DFT results

[DFT (LDA)] ScPbPBr2 (P-6m2) (remark: without LO-TO splitting): highest Γ-point phonon frequency = 406 cm-1
[PW91] ReTe2, two-dimensional structure (remark: without LO-TO splitting): highest Γ-point phonon frequency = 219 cm-1
[PET-OMat-S (machine-learned potential)] B2NP (P3m1): E_form = -0.28 eV atom⁻¹
[HSE06@PBE] Ta2O5 (Cm), +1.6% strain applied along the [001] axis: computed Eg^dir = 4.964 eV [experiment: unstrained Ta2O5 (Amm2): band gap = 4.0 eV (powder, diffuse reflectance)]
[r2SCANh] Ca3AsSb (Pm-3m): computed bandgap = 1.42 eV
[revPBE] SnWO5 (I4mm): volume = 19.7 A^3/atom
[HSE06@PBE] MgF2 (R-3m): computed bandgap = 8.94 eV [experiment: MgF2 (P42/mnm): band gap = 12.4 eV (reflectance)]
[DFT (r2SCAN)] LiInO2 (R-3m): relative total energy (P4/mmm phase taken as zero) = -277.9 meV/atom
[DFT (LDA)] In4SbP3 (P-43m), +2.4% biaxial strain in the (001) plane: volume = 27.4 A^3/atom
[PET-MAD-S 1.6+D3(BJ) (machine-learned potential)] Si2CGe (I-42d), +1% (001) biaxial strain: total energy per atom referenced to zero strain = 2.067 meV/atom, average in-plane stress (tensile positive) = 2.230 GPa
[SCAN] alpha-quartz SiO2 (P3221) (remark: doubtful: it includes the strain energy of another functional's geometry): relative total energy (C2221 phase taken as zero) = -8.18 meV/atom
[DFT-PBE] InGa2Al5N8 (P-42m), -1.5% biaxial strain in the (001) plane, other dimensions held: total energy per atom referenced to zero strain = 6.845 meV/atom, average in-plane stress (tensile positive) = -6.352 GPa
[DFT (r2SCAN)] L10 TiAl: ρ = 3.871 g/cm3, ⟨dNN⟩ = 2.815 Å, cell length a = 2.815 Å, c-axis lattice parameter = 4.053 Å, ⟨dNN⟩ (Al site, 12-fold coordination) = 2.832 Å [experiment: TiAl (tetragonal P4/mmm): a = 2.826, c = 4.074 Å (phase in multiphase Dy-doped Ti-Al alloy, XRD Rietveld refinement); TiAl (γ, P4/mmm): density = 3.7 g/cm³]
[DFT (LDA)] AuTlSe2 (I-4m2) (remark: doubtful: it relaxed to a cell whose proportions differ from the given one's by over 8%): bulk elastic modulus = 51 GPa
[PET-MAD-S 1.6 (machine-learned potential)] TiRuIrAl (P4mm): lowest zone-center optical phonon frequency (negative if imaginary) = 128.7 cm-1
[PET-OMat-S (machine-learned potential)] Co2Pd2SiGe (P3m1) (remark: doubtful: it relaxed to a cell whose proportions differ from the given one's by over 8%): elastic modulus C44 = 58.05 GPa
[rev-vdW-DF2] Sn8S3Se3Te2 (Pm), uniaxial ε_[100] = +3%, ε⊥ = 0: ⟨dNN⟩ = 2.752 Å, shortest Se nearest-neighbour distance = 2.771 Å, longest Se–X distance (X = first-shell neighbor) = 2.823 Å
[DFT-PBEsol] orthorhombic Ba2In2O5: cell length a = 16.61 Å, length of lattice vector b = 6.133 Å, c-axis lattice parameter = 5.959 Å, ρ = 6.393 g/cm3, ⟨dNN⟩ = 2.210 Å, shortest O nearest-neighbour distance = 2.042 Å [experiment: a = 16.754, b = 6.105, c = 5.973 Å (diffraction, on the paper's own axes)]
[DFT-PBE] CdZnC4N4S4 (I-4), -1.2% uniaxial strain along [001]: harmonic mean of the directional hole effective masses = 4.149 m₀
[hybrid DFT (HSE06)] Sn2Ge5Si (Pm), +4.5% uniaxial strain along [100] (remark: doubtful: the step to a band edge, which was taken from another method's bands, may not hold here): computed bandgap = 0.23 eV
[HSE06@PBE] Zr3Ge3N8 (R3): computed bandgap = 3.36 eV
[vdW-DF] YNbO4 (P21/c): harmonic mean of the directional hole effective masses = 4.591 m₀
[DFT-PBEsol] Pb2HfTiO6 (R3m): computed Eg^dir = 2.688 eV
[DFT (r2SCAN)] Pb2Si4C3Ge3 (P3m1) (remark: doubtful: it includes the strain energy of another functional's geometry): E_form = 0.22 eV atom⁻¹
[DFT (r2SCAN)] Ge2Sc2Te5 (P3m1): average DOS within approximately ±0.4 eV of the Fermi level = 0.195 states/eV per atom
[PBE0] TiPtSi (F-43m): computed bandgap = 2.37 eV
[DFT-PBEsol] Hf2TiGeO8 (Cm), +0.5% biaxial strain in the (001) plane: total energy per atom referenced to zero strain = 0.560 meV/atom, average in-plane stress (tensile positive) = 1.534 GPa
[DFT-PBE] wurtzite MgO (P63mc): lowest zone-center optical phonon frequency (negative if imaginary) = 187.1 cm-1, average high-frequency dielectric constant = 2.982, static refractive index n(0) averaged over directions = 1.727, linear birefringence (e-ray index minus o-ray index) = 0.028 [experiment: MgO (fcc, Fm-3m): refractive index = 1.736 (at 589 nm); MgO (phase not stated): electronic permittivity = 2.95 (square of refractive index, labelled sodium D line)]
[DFT (LDA)] Sc3Ta3Bi2 (Amm2), pressurized to 2 GPa: volume = 19.6 A^3/atom
[DFT-PBE] CaNi7Cd2In4 (Ibam): largest single-site spin moment (m_max) = 0.000 Bohr magnetons
[GW (G₀W₀@PBEsol)] SiC (P3m1), [0001], [1-100] shear strain component = +2.25%: computed Eg^dir = 3.737 eV [experiment: unstrained SiC (3C, F-43m): smallest direct gap = 6.0 eV (298 K)]
[DFT (LDA)] WMoSe4 (P-6m2), at 4 GPa: computed Eg^dir = 1.365 eV [experiment: WMoSe4 (alloy, P63/mmc) at ambient pressure: smallest direct gap = 1.56 eV (optical absorption at room temperature)]